As measured, unstrained AlSb (F-43m) has a volume of 28.86 Å³/atom (diffraction).
Q: What does MACE-MPA-0 (machine-learned potential) give for AlSb [P63/mmc] (+2% biaxial strain in the (0001) plane)?
A: The volume per atom is 23.9 Å³/atom.

Q: What does r²SCAN+D3(BJ) give for HfSn2S6 [R-3]?
A: The unit-cell edge length a is 6.343 Å, the lattice parameter c is 17.90 Å, the ρ is 4.858 g/cm^3, the mean nearest-neighbour distance is 2.565 Å, the shortest S–neighbor distance in the first coordination shell is 2.565 Å and the longest center-to-vertex distance in the S coordination polyhedron is 2.569 Å.